Formula; Space group; Case; Functional; Remark; Result; expt.
MgAl₂O₄; I4₁/amd, tetragonal; point defect P(Al), 1 in every 8 substituted; GW (G0W0 from r2SCAN); -; "theoretical widest gap in the density of states around E_F 4.514 eV; theoretical occupied-unoccupied gap 4.514 eV"; -
TiCoPtAl; R3m, rhombohedral; point defect Ni(Pt), 1 in every 8 substituted; HSE; -; "theoretical widest gap in the density of states around E_F 0.382 eV; theoretical occupied-unoccupied gap 0.382 eV; total magnetic moment per cell 0.000 μ_B; maximum spin magnetic moment on a single atom 1.872 μ_B"; -
BaV₂F₆; P3̄1m, trigonal; neutral point defect Vac(V), 27 atoms per supercell; HSE12; "not the ground state; doubtful: the run may have ended in a false, metastable or unconverged electronic or spin state"; "theoretical widest gap in the density of states around E_F 2.537 eV; theoretical occupied-unoccupied gap 0.000 eV"; -
MgCd₃Zn₂O₆; Cm, monoclinic; -; HSE; -; "theoretical widest gap in the density of states around E_F 1.817 eV; theoretical occupied-unoccupied gap 1.817 eV"; -
SrNb₂V₂O₁₁; Cm, monoclinic; -; HISS; -; "theoretical widest gap in the density of states around E_F 4.458 eV; theoretical occupied-unoccupied gap 4.458 eV"; band gap 2.01 eV (powder, UV-vis diffuse reflectance)
In₅AlAs₆; C2, monoclinic; point defect Sn(Al), 1 in every 4 substituted; mBEEF; -; "theoretical widest gap in the density of states around E_F 0.206 eV; theoretical occupied-unoccupied gap 0.000 eV"; -
Fe2TiO5; C2/c; -; optB88-vdW; -; "theoretical widest gap in the density of states around E_F 0.631 eV; theoretical occupied-unoccupied gap 0.631 eV"; Fe2TiO5 (Cmcm): band gap 2.2 eV
BiNbO₄; I4₁/a, tetragonal; neutral point defect Nb(Bi), 24 atoms per supercell; B3LYP; -; "theoretical widest gap in the density of states around E_F 2.033 eV; theoretical occupied-unoccupied gap 1.605 eV; total magnetic moment per cell 2 μ_B; maximum spin magnetic moment on a single atom 1.469 μ_B"; undoped BiNbO4 (phase not stated): band gap 3.5 eV
Cu2ZnSiS4; Pmn21; O substituting for S (site 2 of 3), 1 in 16; HISS; -; "theoretical widest gap in the density of states around E_F 3.288 eV; theoretical occupied-unoccupied gap 3.288 eV"; undoped Cu2ZnSiS4 (wurtz-stannite, Pmn21): band gap 2.99 eV (indirect, E perpendicular to c, extrapolated to 0 K)
Ca₂CrTaO₆; C2/m, monoclinic; point defect Ti(Cr), 1 in every 4 substituted; N12; "not the ground state; doubtful: the run may have ended in a false, metastable or unconverged electronic or spin state"; "theoretical widest gap in the density of states around E_F 0.781 eV; theoretical occupied-unoccupied gap 0.000 eV"; -
CuSiO₃; Pmma, orthorhombic; -; evGW@r2SCAN; "not the ground state; doubtful"; theoretical widest gap in the density of states around E_F 6.386 eV; CuSiO3 (dehydrated dioptase, R-3): band gap 3.52 eV (powder, 300 K, UV-VIS reflectance)
Y₃ScO₆; R3̄, rhombohedral; point defect Mn(Sc) (site 2 of 2), 1 in every 4 substituted; HSE; doubtful; theoretical widest gap in the density of states around E_F 3.379 eV; -
Pb₃SSe₂; P1̄, triclinic; point defect As(Se) (site 1 of 2), 1 in every 8 substituted; HSE; -; "theoretical widest gap in the density of states around E_F 0.425 eV; theoretical occupied-unoccupied gap 0.000 eV"; -
Sn₃Ge₃Se₅Te; P1, triclinic; neutral point defect V(Sn) (next to 5 Se and 1 Te), 36 atoms per supercell; HSE; -; "theoretical widest gap in the density of states around E_F 0.525 eV; theoretical occupied-unoccupied gap 0.000 eV"; -
ordered Mg₂Si₀.₂₅Ge₀.₇₅; Pm3̄m, cubic; neutral point defect V(Mg), 24 atoms per supercell; LDA; -; "theoretical widest gap in the density of states around E_F 0.205 eV; theoretical occupied-unoccupied gap 0.000 eV"; -
Sc₂Ge₂Se₅; Cm, monoclinic; neutral point defect Hᵢ, 36 atoms per supercell; GGA-PBEsol; -; "theoretical widest gap in the density of states around E_F 0.639 eV; theoretical occupied-unoccupied gap 0.000 eV"; -
HfTiSi₂O₈; C222, orthorhombic; neutral point defect V(O) (site 2 of 3), 48 atoms per supercell; HSE; -; "theoretical widest gap in the density of states around E_F 2.398 eV; theoretical occupied-unoccupied gap 2.398 eV"; -
ZnAu₂F₈; P2₁/c, monoclinic; point defect Mg(Zn), 1 in every 4 substituted; r2SCAN+D4; -; "theoretical widest gap in the density of states around E_F 2.354 eV; theoretical occupied-unoccupied gap 2.354 eV"; -
RhF₃; Fd3̄m, cubic; point defect O(F), 4.17% O doping; RS-DDH; -; "theoretical widest gap in the density of states around E_F 3.488 eV; theoretical occupied-unoccupied gap 3.488 eV; total magnetic moment per cell 1 μ_B; maximum spin magnetic moment on a single atom 0.578 μ_B"; -
In₂GaAl₃P₆; Pm, monoclinic; point defect Ge(In) (site 2 of 2), 1 in every 4 substituted; DD-r2SCANH; -; "theoretical widest gap in the density of states around E_F 1.107 eV; theoretical occupied-unoccupied gap 0.000 eV"; -
In4PAs2Sb; P-42m; neutral Sb-on-P antisite, 32-atom cell; HSE; -; "theoretical widest gap in the density of states around E_F 0.367 eV; theoretical occupied-unoccupied gap 0.367 eV"; -
KAuCl2; P63/mmc; Te substituting for Cl, 1 in 16; DD-r2SCANH; doubtful; theoretical widest gap in the density of states around E_F 3.338 eV; -
Sc₇NiBr₁₂; R3̄, rhombohedral; neutral point defect V(Sc) (next to 6 Br), 40 atoms per supercell; HSE; -; "theoretical widest gap in the density of states around E_F 0.581 eV; theoretical occupied-unoccupied gap 0.000 eV; total magnetic moment per cell 1 μ_B; maximum spin magnetic moment on a single atom 0.079 μ_B"; -
MgHfO₃; R3̄, rhombohedral; neutral point defect Hf(Mg), 40 atoms per supercell; M11; -; "theoretical widest gap in the density of states around E_F 6.728 eV; theoretical occupied-unoccupied gap 5.362 eV"; -